First-principles data

AuScPb₂ (space group Fm3̄m, #225) was studied in DFT-PBE (remark: without LO-TO splitting), where its highest optical phonon frequency at Γ equals 123 cm⁻¹.

RuCoAl2 (space group P4/mmm) (+2.25% shear strain between [110] and [001]) was studied in MACE-MPA-0 (machine-learned potential) (remark: without LO-TO splitting), where its highest optical phonon frequency at Γ equals 358 cm⁻¹.

Within DFT-PBEsol, CaHgOS (space group P6₃mc, #186) ((0001)-plane biaxial strain: +1.6%) (remark: without LO-TO splitting) is found to have a highest optical phonon frequency at Γ of 504 cm⁻¹.

rock-salt zirconium carbide (at a pressure of 20 GPa) was studied in PET-MAD-S 1.6 (machine-learned potential) (remark: without LO-TO splitting), where its highest optical phonon frequency at Γ equals 458 cm⁻¹. Measurements on ZrC (Fm-3m) at ambient pressure find a zone-centre TO phonon of 13 THz (zone-centre optical mode, TO and LO not distinguished).

Within rigid-ion Morse (force field), Cu₂ZnSnO₄ (space group P3̄m1, #164) (remark: without LO-TO splitting) is found to have a highest optical phonon frequency at Γ of 1012 cm⁻¹.

AlInAu₂Sb₄ (space group P222, #16) was studied in PET-OMat-S (machine-learned potential) (remark: without LO-TO splitting), where its highest optical phonon frequency at Γ equals 229 cm⁻¹.

Within PET-OMat-S (machine-learned potential), D022 niobium trialuminide (+1.5% shear deformation between [110] and [001]) (remark: without LO-TO splitting) is found to have a highest optical phonon frequency at Γ of 351 cm⁻¹.

Mg₃SeTe₂ (space group Imm2, #44) ((010)-plane biaxial strain: +2.25%) was studied in DFT-r2SCAN (remark: without LO-TO splitting), where its highest optical phonon frequency at Γ equals 277 cm⁻¹.

Within DFT-PBEsol, CaBe₂As₂ (space group P3̄m1, #164) (remark: without LO-TO splitting) is found to have a highest optical phonon frequency at Γ of 469 cm⁻¹.

Within MACE-MPA-0 (machine-learned potential), potassium hexabromotellurate (space group Fm3̄m, #225) (at a pressure of 2 GPa) (remark: without LO-TO splitting) is found to have a highest optical phonon frequency at Γ of 193 cm⁻¹.

Within SevenNet-l3i5 (machine-learned potential), potassium hexafluorobismuthate (space group P4₂/mcm, #132) (remark: without LO-TO splitting) is found to have a highest optical phonon frequency at Γ of 535 cm⁻¹.

Within MACE-MPA-0 (machine-learned potential), Zn2GaAl3O8 (space group Cm) (remark: without LO-TO splitting) is found to have a highest optical phonon frequency at Γ of 798 cm⁻¹.

3R-molybdenum disulfide was studied in PET-OMat-S+D3(BJ) (machine-learned potential) (remark: without LO-TO splitting), where its highest optical phonon frequency at Γ equals 453 cm⁻¹. In the lab, MoS2 (P63/mmc) shows a highest zone-centre phonon of 470 cm⁻¹ (300 K, infrared reflectivity).

Within DFT-PBEsol, Si2GeSn (space group P-4m2) (+1% biaxial strain in the (001) plane) (remark: without LO-TO splitting) is found to have a highest optical phonon frequency at Γ of 368 cm⁻¹.

GeSi3O8 (space group C2/m) (-0.8% biaxial strain in the (001) plane) was studied in DFT-PBEsol (remark: without LO-TO splitting), where its highest optical phonon frequency at Γ equals 906 cm⁻¹.

A nanosheet of GeSnS₂Se₂ (+2.4% in-plane biaxial strain) was studied in DFT-PBE (remark: without LO-TO splitting), where its highest optical phonon frequency at Γ equals 321 cm⁻¹.

InGa₂Al₂Sb₅ (space group R3m, #160) was studied in PET-MAD-S 1.6 (machine-learned potential) (remark: without LO-TO splitting), where its highest optical phonon frequency at Γ equals 320 cm⁻¹.

Fe₄Ni (space group Fmmm, #69) was studied in PET-OMat-S (machine-learned potential) (remark: without LO-TO splitting), where its highest optical phonon frequency at Γ equals 295 cm⁻¹.

BaFCl (space group F4̄3m, #216) (at a pressure of 4 GPa) was studied in DFT (LDA) (remark: without LO-TO splitting), where its highest optical phonon frequency at Γ equals 247 cm⁻¹.

AuPAsBr (space group R3m, #160) was studied in PET-OMAD-S+D3(BJ) (machine-learned potential) (remark: without LO-TO splitting), where its highest optical phonon frequency at Γ equals 393 cm⁻¹.

Cd₃Hg₂S₂Te₃ (space group Cm, #8) was studied in Stillinger-Weber (force field) (remark: without LO-TO splitting), where its highest optical phonon frequency at Γ equals 344 cm⁻¹.

Within DFT-PBE, CuPt-ordered InGaAs₂ (space group R3m, #160) ((0001)-plane biaxial strain: +2.4%) (remark: without LO-TO splitting) is found to have a highest optical phonon frequency at Γ of 237 cm⁻¹.

Within PBE+D3(BJ), BiSbSe₃ (space group R3m, #160) ((0001)-plane biaxial strain: +1%) (remark: without LO-TO splitting) is found to have a highest optical phonon frequency at Γ of 189 cm⁻¹.

Au₂Ag₂In (space group P3m1, #156) was studied in PET-OMat-S (machine-learned potential) (remark: without LO-TO splitting), where its highest optical phonon frequency at Γ equals 154 cm⁻¹.